First-principles data

According to r²SCAN+SOC, the hafnium titanium germanide Hf<sub>3</sub>Ti<sub>2</sub>Ge<sub>3</sub> in P6<sub>3</sub>/mcm, no. 193 has a DOS within ~0.4 eV of E<sub>F</sub> of 0.524 states/eV per atom.
According to MS-PBEl, a neutral Pd-on-Mo antisite in MoPt6Pd in P4/mmm (32-atom cell) has a DOS within ~0.4 eV of E<sub>F</sub> of 1.045 states/eV per atom.
According to HSE, Pd<sub>4</sub>La<sub>2</sub>As<sub>3</sub>Te in C222, no. 21 has a DOS within ~0.4 eV of E<sub>F</sub> of 0.373 states/eV per atom.
According to HSE12, the point defect V<sub>Co</sub>[0] in calcium cobalt palladium germanide CaCoPdGe<sub>2</sub> in I-4m2, no. 119 (25-atom simulation cell) has a DOS within ~0.4 eV of E<sub>F</sub> of 0.335 states/eV per atom, a spin polarisation near the Fermi level of 3.81 %, a total spin magnetic moment of the cell of 6.629 μB and a largest atomic spin magnetic moment of 1.886 μB.
At the HSE level, the point defect Hg<sub>Zn</sub> in Mg<sub>2</sub>LaZn<sub>3</sub> intermetallic in P6/mmm, no. 191 (1 in every 18 substituted) shows a DOS within ~0.4 eV of E<sub>F</sub> of 0.358 states/eV per atom.
At the r²SCAN level, the point defect Ni<sub>Fe</sub> in C15 Fe<sub>2</sub>Yb in Fd-3m, no. 227 (1 in every 16 substituted) shows a DOS within ~0.4 eV of E<sub>F</sub> of 2.273 states/eV per atom, a spin polarisation near the Fermi level of -81.18 %, a total spin magnetic moment of the cell of 36.06 μB and a largest atomic spin magnetic moment of 2.651 μB.
At the HSE level, IrO2 in P42/mnm shows a DOS within ~0.4 eV of E<sub>F</sub> of 0.369 states/eV per atom.
At the GGA-PBEsol level, the point defect Pb<sub>Fe</sub> in Heusler Co<sub>2</sub>FeGe in Fm-3m, no. 225 (1 in every 8 substituted) shows a DOS within ~0.4 eV of E<sub>F</sub> of 1.031 states/eV per atom, a spin polarisation near the Fermi level of -60.63 %, a total spin magnetic moment of the cell of 40.21 μB and a largest atomic spin magnetic moment of 2.866 μB.
At the r²SCAN level, ordered Cu<sub>2</sub>Zn<sub>0.5</sub>Cd<sub>0.5</sub>AlTe<sub>4</sub> in Amm2, no. 38 shows a DOS within ~0.4 eV of E<sub>F</sub> of 0.467 states/eV per atom and a formation energy referenced to the I-42m phases of Cu<sub>2</sub>ZnAlTe<sub>4</sub> and Cu<sub>2</sub>CdAlTe<sub>4</sub> of 2.535 meV/atom.
At the r²SCAN level, the point defect Pt<sub>Al</sub>[0] in PtCuAl<sub>2</sub> intermetallic in Fm-3m, no. 225 (32-atom simulation cell) shows a DOS within ~0.4 eV of E<sub>F</sub> of 0.250 states/eV per atom.
At the GGA-PBEsol level, the point defect Al<sub>Pt</sub> (site 1 of 5) in Pt<sub>12</sub>InSn<sub>3</sub> intermetallic in P4/mmm, no. 123 (1 in every 24 substituted) shows a DOS within ~0.4 eV of E<sub>F</sub> of 0.297 states/eV per atom.
According to GGA-PBEsol, Y substituting for La (next to 1 Bi, 3 Sb and 2 Te) in La6BiSb3Te2 in P-1 (1 in 18) has a DOS within ~0.4 eV of E<sub>F</sub> of 0.384 states/eV per atom.
According to HSE12s, the rubidium cobalt selenide RbCo<sub>2</sub>Se<sub>2</sub> in I4/mmm, no. 139 has a DOS within ~0.4 eV of E<sub>F</sub> of 0.159 states/eV per atom, a spin polarisation near the Fermi level of -100 % and a largest atomic spin magnetic moment of 2.443 μB. Measurements on it find an ordered moment of 0.59 μB (single crystal, for Co, SQUID-VSM magnetisation).
At the rVV10 level, the point defect P<sub>S</sub> (3-fold site) in bismuth sulfide Bi<sub>3</sub>S<sub>4</sub> in R-3m, no. 166 (1 in every 16 substituted) shows a DOS within ~0.4 eV of E<sub>F</sub> of 0.323 states/eV per atom.
According to HSE, the point defect P<sub>C</sub> (site 2 of 3) in titanium tungsten carbide Ti<sub>4</sub>W<sub>4</sub>C<sub>5</sub> in R3m, no. 160 (1 in every 10 substituted) has a DOS within ~0.4 eV of E<sub>F</sub> of 0.336 states/eV per atom.
According to HSE, the point defect Cd<sub>Mn</sub> in Heusler Co<sub>2</sub>MnGe (dopant: Cd, 25%) has a DOS within ~0.4 eV of E<sub>F</sub> of 0.337 states/eV per atom, a spin polarisation near the Fermi level of -19.61 %, a total spin magnetic moment of the cell of 19.63 μB and a largest atomic spin magnetic moment of 3.656 μB.
According to r²SCAN+rVV10, a sheet of manganese cobalt nickel selenide MnCoNiSe<sub>3</sub> (remark: doubtful) has a DOS within ~0.4 eV of E<sub>F</sub> of 0.577 states/eV per atom, a spin polarisation near the Fermi level of 32.36 % and a largest atomic spin magnetic moment of 3.837 μB.
According to GGA-PBEsol, the point defect Sn<sub>Al</sub> (site 1 of 3) in RuCu<sub>4</sub>Al<sub>10</sub> intermetallic in I4/mmm, no. 139 (1 in every 20 substituted) has a DOS within ~0.4 eV of E<sub>F</sub> of 0.368 states/eV per atom.
According to LDA, Si substituting for As in Sc4AsTe3 in Cmmm (1 in 4) has a DOS within ~0.4 eV of E<sub>F</sub> of 0.573 states/eV per atom.
According to HSE, the point defect V<sub>O</sub>[0] (site 3 of 4) in barium zirconium tantalum oxide Ba<sub>3</sub>ZrTa<sub>2</sub>O<sub>9</sub> in P4/mmm, no. 123 (30-atom simulation cell) has a DOS within ~0.4 eV of E<sub>F</sub> of 0.253 states/eV per atom.
At the r²SCAN level, the point defect Co<sub>Fe</sub> in zirconium iron nitride Zr<sub>3</sub>FeN in Cmcm, no. 63 (1 in every 6 substituted) shows a DOS within ~0.4 eV of E<sub>F</sub> of 0.711 states/eV per atom, a spin polarisation near the Fermi level of -11.57 % and a total spin magnetic moment of the cell of 5.332 μB.
According to GGA-PBEsol, the point defect I<sub>Se</sub> in ordered YTe<sub>0.5</sub>Se<sub>0.5</sub> in P6<sub>3</sub>/mmc, no. 194 (1 in every 8 substituted) has a DOS within ~0.4 eV of E<sub>F</sub> of 0.403 states/eV per atom.
At the vdW-DF-cx level, the point defect In<sub>Ag</sub>[0] (site 1 of 3) in ordered SrAg<sub>2</sub>In<sub>1.5</sub>Al<sub>0.5</sub> in P-4m2, no. 115 (30-atom simulation cell) shows a DOS within ~0.4 eV of E<sub>F</sub> of 0.477 states/eV per atom.
According to r²SCAN, the point defect Au<sub>Cr</sub> in A15 Cr<sub>3</sub>Ge (1 in every 24 substituted) has a DOS within ~0.4 eV of E<sub>F</sub> of 0.804 states/eV per atom.